- cesium tin fluoride CsSnF3 (space group R3m): GGA-PBE volume 24.1 Å³ per atom [lab value: CsSnF3 (P21/c): volume = 22.72 Å³/atom (296 K, diffraction)]
- LiTmF4 (space group I41/a): HSE (remark: 4f levels left out) calculated least direct gap 10.46 eV
- K-Pd-Pt-Zn compound KPdPtZn3 (space group P-6m2): r²SCAN bulk modulus 76 GPa
- potassium gold fluoride KAuF4 (space group Pm-3m): r²SCAN density 3.69 g/cm³, cohesive energy 3.21 eV/atom [lab value: KAuF4 (KBrF4 type, I4/mcm): density = 5.07 g/cm³ (powder, X-ray density)]
- beryllium tungsten nitride BeW3N6 (space group Pm): r²SCAN net magnetic moment 0.00 μB per atom
- Hg2MnF6 (space group I4/m): r2SCAN+U net magnetic moment 0.00 μB per atom
- cobalt iridium sulfide CoIr2S4 (space group Fd-3m): r²SCAN density 7.86 g/cm³, energy above competing phases -5 meV/atom, cohesive energy 4.91 eV/atom
- zinc-blende BeSe (space group F-43m): diffusion Monte Carlo on cohesion (with LDA's fixed nodes, against r2SCAN+rVV10) correction by diffusion Monte Carlo to the cohesive energy -0.29 eV per atom
- LaMn2CAs (space group Cmcm): r²SCAN largest atomic moment 3.04 μB, magnetisation 0.00 T, size of the spin polarisation at Fermi level 0.0 %, lead of parallel spins over the best other order -370 meV per magnetic atom
- ordered K0.25Li0.75Br (space group P63mc): r²SCAN density 2.61 g/cm³, energy above competing phases 58 meV/atom, cohesive energy 3.11 eV/atom
- nickel iron oxide Ni3Fe9O16 (space group P2): r2SCAN+U largest atomic moment 4.02 μB, magnetisation 0.00 T, lead of parallel spins over the best other order -164 meV per magnetic atom
- barium osmium oxide BaOs2O6 (space group Amm2): r2SCAN linear response magnon bandwidth by linear response 386 meV, Curie-Weiss temperature by linear response -1030 K, magnon speed by linear response 162.1 km/s